F12 Mn1 P2 in P1̄ / r2SCAN+U+rVV10 / calculated band gap: 6.08 eV
Y3Ga3Si2 in Cmcm / r2SCAN meta-GGA / resistivity times mean free path along worst axis: 26.8 ×10⁻¹⁶ Ω m²
NbPd4Au3 in I4/mmm / r2SCAN meta-GGA / electrons per atom (filled shells, Nb 4d): 4.0 / band centre from the Fermi level (filled shells, Nb 4d): -3.37 eV / electrons per atom (filled shells, Pd 4d): 9.3 / band centre from the Fermi level (filled shells, Pd 4d): -3.02 eV / electrons per atom (filled shells, Au 5d): 9.7 / band centre from the Fermi level (filled shells, Au 5d): -4.45 eV
Na4PbSi2Te6 in C2 / r2SCAN+rVV10 / electron density of states mass: 0.77 m_e / effective density of conduction states at 300 K: 1.7e+19 per cm³ / distance to the next conduction band: 0.39 eV / hole mass: 1.1 m_e / hole density of states mass: 3.0 m_e / effective density of valence states at 300 K: 1.3e+20 per cm³
Al2 C1 Nb3 in P4₁32 / r2SCAN meta-GGA / mean Bader charge (Nb): 0.75 e / mean Bader charge (Al): -0.21 e / mean Bader charge (C): -1.84 e
CsMgSbS3 in P21/m / r2SCAN+rVV10 / electron density of states mass: 1.9 m_e / effective density of conduction states at 300 K: 6.4e+19 per cm³ / distance to the next conduction band: 0.67 eV / hole mass: 2.0 m_e / hole density of states mass: 6.0 m_e / effective density of valence states at 300 K: 3.7e+20 per cm³
Cr1 Ru4 V5 in P4/mmm / r2SCAN meta-GGA / magnetisation: 0.21 T / spin polarisation at Fermi level: 70 %
bromine monofluoride (BrF) in P2₁2₁2₁ / r2SCAN + spin-orbit coupling / valence spin splitting: 29 meV / valence spin splitting coefficient α: 0.24 eV Å / conduction spin splitting: 30 meV
KHgRu2O8 in P-1 / r2SCAN meta-GGA / hole mass (at 3° from [110]): 3.1 m_e / hole mass (along [1−10]): 5.3 m_e / hole mass (normal to the ab plane): 19 m_e
Mn3 Ni1 Ta2 in R3̄m / r2SCAN meta-GGA / net moment: 0.00 μB per atom
Ag4 La5 in C2/m / r2SCAN meta-GGA / energy of formation: -0.20 eV per atom
C₆H₂O₂Cl₄·3H₂O in P1̄ / r2SCAN+rVV10 / volume: 11.1 Å³ per atom [experiment: volume 11.63 Å³/atom (115 K, diffraction)]
Ni6SnSb in P4/mmm / r2SCAN meta-GGA / absorption of a small sphere in water (400 to 700 nm): 21 μm²/μm³ / absorption of a small sphere in water (700 to 1350 nm): 2.9 μm²/μm³
Ho5S7 in C2/m / r2SCAN meta-GGA / plasma frequency: 2.23 eV / rms Fermi velocity: 6.23 ×10⁵ m/s / resistivity times mean free path: 63.1 ×10⁻¹⁶ Ω m² / lowest plasma frequency: 0.97 eV / highest plasma frequency: 3.39 eV / resistivity times mean free path along best axis: 28.1 ×10⁻¹⁶ Ω m²
AcZnSnH in P3m1 / r2SCAN shifted to the HSE06 gap / calculated onset above band gap: 0.53 eV / onset of direct absorption at 10 per μm: 1.65 eV / direct absorption at 589 nm: 70 per μm / efficiency of an ideal solar cell 0.5 μm thick by direct absorption: 14.0 %
MgAu7 in Fm-3m / r2SCAN meta-GGA / mean Bader charge (Mg): 1.63 e / mean Bader charge (Au): -0.23 e
Al1 Ni1 Pt4 in Cmmm / r2SCAN meta-GGA / energy of formation: -0.54 eV per atom
Ce2 Cr1 Na3 S6 in C2/m / r2SCAN meta-GGA / energy of formation: -1.75 eV per atom
As1 Br3 Ca3 in Pm3̄m / r2SCAN+rVV10 / field gradient Vzz (Ca): -4.20 ×10²¹ V/m² / field gradient's asymmetry (Ca): 0.00 / quadrupole coupling size (Ca): 4.15 MHz / highest NQR line (Ca): 0.888 MHz / field gradient Vzz (As): 0.00 ×10²¹ V/m² / field gradient Vzz (Br): -10.7 ×10²¹ V/m²
La2PdPt3Si4 in P-4m2 / r2SCAN meta-GGA / reflectance (450 nm): 39 % / reflectance (550 nm): 43 % / reflectance (633 nm): 48 % / reflectance (650 nm): 48 %
C14H13ClCuN2O6 in P-1 / r2SCAN+rVV10 / nearest neighbours (Cu–Cl): 2.22 Å
F8 Hg2 Rb1 Sc1 in P1̄ / r2SCAN meta-GGA / electron density of states mass: 0.73 m_e / effective density of conduction states at 300 K: 1.6e+19 per cm³ / distance to the next conduction band: 1.68 eV / hole mass: 2.9 m_e / hole density of states mass: 8.1 m_e / effective density of valence states at 300 K: 5.7e+20 per cm³
Ag1 Cd1 O8 S2 in C2/m / HSE06 hybrid DFT / calculated band gap: 1.50 eV
Ge2 O8 Sc1 Ta1 in I4̄m2 / r2SCAN shifted to the HSE06 gap / refractive index at 589 nm (across c): 1.99 / refractive index at 589 nm (along c): 2.09
Ca1 Ga3 Rh1 in I4mm / r2SCAN meta-GGA / states at the Fermi level: 0.51 per eV per atom
Br1 Ce1 H2 S2 in P2₁/m / r2SCAN meta-GGA / nearest neighbours (H–S): 1.34 Å / nearest neighbours (Ce–S): 2.99 Å / nearest neighbours (H–Br): 3.03 Å
O5 Pd1 Te2 in C2/c / r2SCAN+rVV10 / elastic constant (C44): 28.9 GPa / elastic constant (C55): 23.5 GPa / elastic constant (C66): 40.8 GPa / elastic constant (C15): -4.2 GPa / elastic constant (C25): -13.8 GPa / elastic constant (C35): 2.8 GPa
C12 F18 In1 K3 O12 in P3̄ / HSE06 hybrid DFT / calculated least direct gap: 6.87 eV / calculated band gap with spin-orbit coupling: 6.87 eV
Ag2 Al4 Ba3 in C2/m / r2SCAN meta-GGA / nearest neighbours (Al–Al): 2.67 Å / nearest neighbours (Ag–Al): 2.69 Å / nearest neighbours (Ba–Ag): 3.48 Å / nearest neighbours (Ba–Al): 3.51 Å
Gd1 Pt2 Si1 in Pnma / r2SCAN meta-GGA / volume: 17.7 Å³ per atom
Cs2NbCl4F2 in C2/m / r2SCAN+rVV10 shifted to the HSE06 gap / refractive index at 589 nm (at 6° from a): 1.65 / refractive index at 589 nm (along b): 1.74 / refractive index at 589 nm (nearly perpendicular to the ab plane): 1.74
Ag1 As1 O8 V2 in P3̄m1 / r2SCAN + spin-orbit coupling / r2SCAN gap with the coupling: 2.08 eV